First-principles data

DFT-PBEsol gives SrBiFeZrO6 (R3) (remark: not the ground state; without LO-TO splitting) a top optical phonon of 710 cm-1.
DFT-r2SCAN gives Sn6C5Si5 (P3m1) an energy of formation of 0.7 eV/atom.
rVV10 predicts that C7H4Br2O (P21/m) has a calculated smallest direct gap of 2.037 eV.
MACE-MPA-0 (machine-learned potential) predicts that Nb6PdGa (P3) has a volume of 18 Å³/atom.
DFT-PBEsol gives RuPdCo (P3m1) an energy of formation of 0.1 eV/atom.
DFT-r2SCAN predicts that W3Pb (Pm-3n) has a Poisson's ratio (Hill average) of 0.333, a longitudinal speed of sound in a polycrystal of 4.508 km/s, a transverse speed of sound in a polycrystal of 2.257 km/s and an elastic Debye temperature of 291.3 K.
DFT-HSE06 predicts that Pb2BO3Br (P321) has a calculated smallest direct gap of 4.429 eV, a shear modulus (Hill average) of 14.63 GPa, a Young's modulus (Hill average) of 37.96 GPa, an elastic constant C11 of 71.15 GPa, an elastic constant C12 of 38.11 GPa and an elastic constant C13 of 13.70 GPa. Experiment gives it a band gap of 3.33 eV (UV absorption edge).
WC predicts that ScFeC2 (P4/nmm) has a density of states within about 0.2 eV of the Fermi level of 0.444 states/eV per atom, a spin polarisation near the Fermi level of -46.48 % and a largest spin moment on one atom of 0.924 μB.
vdW-DF-cx predicts that antifluorite Mg2C (-1% uniaxial strain along [111]) has a calculated smallest direct gap of 1.199 eV.
DFT-r2SCAN gives Ga5Al2Sb7 (I-4m2) (+2.4% uniaxial strain along [001]) a hole mass (harmonic mean over directions) of 0.092 m_e, an energy relative to the unstrained cell of 3.265 meV/atom and a uniaxial stress, positive in tension of 1.564 GPa.
DFT-HSE06 gives Hg2Cd3S4Se (I-4m2) (on the lattice of Hg2Mg3S4Se) a calculated smallest direct gap of 1.381 eV.
r²SCAN+rVV10+SOC gives PtCoO2 (R-3m) (+1.12% shear strain between [1-100] and [0001]) a calculated band gap of 0.0 eV. Experiment gives unstrained PtCoO2 (delafossite 3R, R-3m) a band gap of 0 eV (metallic, no gap).
DFT-r2SCAN gives Cd2Zn2Se3Te (C2) (+0.5% biaxial strain in the (001) plane) a calculated smallest direct gap of 1.232 eV.
PBEsol+SOC gives UCo2Ge2 (I4/mmm) (+1.6% biaxial strain in the (001) plane) (remark: doubtful: the cells may be in different spin or electronic states, so their differences needn't come from the stated change) a density of states within about 0.2 eV of the Fermi level of 1.439 states/eV per atom, a largest spin moment on one atom of 1.131 μB and a largest orbital moment on one atom, in size of 1.904 μB.
DFT-r2SCAN predicts that Mn2Rh3Sb (P-3m1) (remark: without LO-TO splitting) has a top optical phonon of 229 cm-1.
DFT-PBEsol predicts that CrWN2 (R3m) (spins up-up-down) has a volume of 9 Å³/atom.
SCAN predicts that a 2D sheet of ScAlCl6 (+0.75% biaxial strain in its plane) has an ionization energy of 8.5 eV.
DFT-PBEsol predicts that AlIrLi2 (I4/mmm) has an energy of formation of -0.3 eV/atom.
vdW-DF predicts that C11H20N2O3 (P1) (remark: doubtful: it includes the strain energy of another functional's geometry) has an energy of formation of -0.4 eV/atom.
DFT-PBEsol predicts that PtTe5 (Cmmm) has a lattice constant a of 4.013 Å, a lattice constant b of 14.41 Å, a lattice constant c of 5.945 Å, a density of 8.048 g/cm³ and a mean distance to the nearest neighbour of 2.835 Å.
DFT-r2SCAN predicts that Cs2U2O7 (C2/m) (+2.25% biaxial strain in the (001) plane, other dimensions held) (remark: without LO-TO splitting) has a top optical phonon of 781 cm-1.
DFT-r2SCAN gives Ca2BiNbO6 (C2/m) a calculated smallest direct gap of 2.393 eV.
DFT-HSE06 predicts that PbMg2Se2Te (Immm) has a calculated band gap of 1.1 eV.
DFT-PBEsol gives AlSn (P-6m2) (on the lattice of InSn) a density of states within about 0.2 eV of the Fermi level of 0.574 states/eV per atom.
DFT-PBEsol predicts that AgC2N3 (Pnma) (+2.4% biaxial strain in the (100) plane, other dimensions held) (remark: doubtful) has a hole mass (harmonic mean over directions) of 1.213 m_e.
PET-OMat-S+D3(BJ) (machine-learned potential) gives MgCdZn2Se2S2 (Cm) (remark: without LO-TO splitting) a top optical phonon of 357 cm-1.
DFT-HSE06 predicts that Sn3Mn3Se2Te4 (P3m1) has a net moment of 1.2 μB/atom.
BLYP gives AuSn2Bi (R-3m) a density of states within about 0.2 eV of the Fermi level of 0.535 states/eV per atom and a mean Fermi velocity of 8.955 10⁵ m/s.
DFT-HSE06 gives BaSrSe2O8 (P-3m1) (remark: doubtful) a hole mass (harmonic mean over directions) of 3.385 m_e.
r²SCAN+rVV10 gives HgAsP (I212121) a density of states within about 0.2 eV of the Fermi level of 0.088 states/eV per atom.
DFT (LDA) predicts that TaRu (P4/mmm) has a density of states within about 0.2 eV of the Fermi level of 0.993 states/eV per atom and a mean Fermi velocity of 5.038 10⁵ m/s.
DFT-r2SCAN gives AgAuSnO2 (C2/c) a density of 8.937 g/cm³, a mean distance to the nearest neighbour of 2.097 Å, a lattice constant a of 8.260 Å, a lattice constant b of 9.131 Å, a lattice constant c of 5.872 Å and a β of the conventional cell of 130.1 °.